{"compound": "Mg2V2O7", "space_group": "C2/m", "method": "DFT-PBEsol", "static dielectric constant κ": 43.5, "lab value": "Mg2V2O7 (P-1): static permittivity 10.5 (polycrystal, microwave dielectric measurement)"}
{"compound": "Cd3HgS3Te", "space_group": "No. 156", "method": "SCAN", "remark": "doubtful: it includes the strain energy of another functional's geometry", "heat of formation [eV atom⁻¹]": -0.54}
{"compound": "Mn-Fe-Hg-Al compound Mn3FeHg2Al2", "space_group": "No. 69", "method": "DFT-HSE06", "D(E) averaged from about 0.2 eV below to about 0.2 eV above EF [states/eV per atom]": 0.291, "spin polarization near the Fermi level [%]": -11.43, "maximum site-projected spin moment [μ_B]": 4.285}
{"compound": "Cu-Co-Sn compound CuCo2Sn2", "space_group": "No. 51", "system": "+0.8% biaxial strain in the (100) plane", "method": "optB88-vdW", "D(E) averaged from about 0.2 eV below to about 0.2 eV above EF [states/eV per atom]": 0.692, "spin polarization near the Fermi level [%]": -18.30, "maximum site-projected spin moment [μ_B]": 0.331}
{"compound": "Li2AgF3 (lithium silver fluoride)", "space_group": "No. 164", "system": "at 3 GPa", "method": "LAK", "remark": "doubtful: the cell isn't fully relaxed", "effective mass of electrons [m0]": 1.17}
{"compound": "VYSrBaO6", "space_group": "No. 82", "method": "DFT-PBEsol", "remark": "doubtful: two programs disagree under PBEsol", "harmonic mean of the directional hole effective masses [m0]": 2.300}
{"compound": "Ba4Si2N4Br2ICl", "space_group": "No. 1", "system": "on the lattice of Ba4C2N4Br2ICl", "method": "B3LYP", "calculated Eg [eV]": 3.81}
{"compound": "Zn5Hg3S6Te2", "space_group": "No. 156", "system": "-1% uniaxial strain along [0001]", "method": "DFT-HSE06", "volume [Å³/atom]": 24.2}